Calculated properties

1. TaCuAl₁₀ (R-3), -1% uniaxial strain along [0001]: EAM (force field) (remark: doubtful: it relaxed to a cell whose proportions differ from the given one's by over 8%) average volume per atom 16.4 Å³/atom
2. zinc-blende SiGe: GGA-PBE average volume per atom 22.5 Å³/atom
3. Nb₅C₂N₃ (R-3m), at 8 GPa: PET-OMat-S (machine-learned potential) average volume per atom 11.0 Å³/atom
4. VW3Ge4Si4 (Imm2), at 2.5 GPa: GGA-PBE average volume per atom 14.2 Å³/atom
5. TaP (P-6m2): GGA-PBEsol average volume per atom 15.5 Å³/atom
6. SnSiO₄ (Cmmm): GGA-PBE average volume per atom 10.3 Å³/atom
7. Cs₂Sn₂Cl₃Br₃ (P4mm), -0.8% uniaxial strain along [100]: GGA-PBE average volume per atom 38.1 Å³/atom
8. In₄As₃P (P-43m): PW91 average volume per atom 28.6 Å³/atom
9. Ag₅FBr₄ (I4/mmm), at 1.5 GPa: GFN1-xTB (tight binding) average volume per atom 23.9 Å³/atom
10. hexagonal-diamond Ge: GGA-PBEsol average volume per atom 22.8 Å³/atom; vs expt.: Ge (Fd-3m): volume 22.64 Å³/atom (298 K, diffraction)
11. Cs₂RuCl₆ (Fm-3m): BLYP average volume per atom 35.1 Å³/atom
12. SiC (P3m1): LDA average volume per atom 10.4 Å³/atom; vs expt.: SiC (R3m): volume 10.36 Å³/atom (diffraction)
13. MoVSe₄ (P-6m2): optB88-vdW average volume per atom 21.2 Å³/atom
14. In₂AuCl₃ (P-3m1), at 1.5 GPa: r2SCAN+rVV10+SOC average volume per atom 25.9 Å³/atom
15. ZrW₂Mo (P2/m): EAM (force field) average volume per atom 17.0 Å³/atom
16. Pb3GeSe4 (P4/mmm): LAK average volume per atom 29.8 Å³/atom
17. Na2MgSe2 (Ibam), -2.4% uniaxial strain along [001]: LDA average volume per atom 23.8 Å³/atom
18. In3GaSb4 (R3m), +2.25% uniaxial strain along [0001]: PET-MAD-S 1.6 (machine-learned potential) average volume per atom 33.9 Å³/atom
19. Sn2Ge3Si3 (Cm), -0.8% uniaxial strain along [001]: r²SCAN average volume per atom 24.4 Å³/atom
20. LaHg₂ (P6/mmm), -2% biaxial strain in the (0001) plane: GGA-PBE average volume per atom 26.6 Å³/atom; vs expt.: unstrained LaHg2 (P6/mmm): volume 25.83 Å³/atom (diffraction)
21. InVC₂ (R3m), +1.5% biaxial strain in the (11-20) plane: GGA-PBE average volume per atom 14.4 Å³/atom
22. WVN₂ (Pmm2): SevenNet-l3i5 (machine-learned potential) average volume per atom 9.7 Å³/atom
23. CuAu-ordered AgInSe₂, -1.5% biaxial strain in the (110) plane: LDA average volume per atom 26.3 Å³/atom; vs expt.: unstrained AgInSe2 (I-42d): volume 27.00 Å³/atom (diffraction)
24. Td-TaIrTe₄, -1% biaxial strain in the (001) plane: PBE+D3(BJ) average volume per atom 25.0 Å³/atom
25. Mn₂O₃ (Ia-3): GGA-PBEsol average volume per atom 10.3 Å³/atom; vs expt.: volume 10.44 Å³/atom (diffraction)
26. Li2AgSn (F-43m), at 10 GPa: PBEsol+D3(BJ) average volume per atom 14.3 Å³/atom; vs expt.: Li2AgSn (F-43m) at ambient pressure: volume 17.58 Å³/atom (diffraction)
27. In₄Ga₃AlN₈ (Pm): GFN1-xTB (tight binding) average volume per atom 14.9 Å³/atom
28. ZrSiO4 (Pmma): rigid-ion Morse (force field) average volume per atom 24.1 Å³/atom; vs expt.: ZrSiO4 (I41/amd): volume 10.90 Å³/atom (diffraction)
29. wurtzite InN: optB88-vdW average volume per atom 16.3 Å³/atom; vs expt.: volume 15.39 Å³/atom (diffraction)
30. Hg4S3Se (R-3m), at 1.5 GPa: PW91 average volume per atom 22.0 Å³/atom
31. MoSi₇C₈ (R3m), +1% uniaxial strain along [0001]: MACE-MPA-0 (machine-learned potential) average volume per atom 10.9 Å³/atom
32. W₂TeO₉ (Cm): PET-OMat-S (machine-learned potential) average volume per atom 15.4 Å³/atom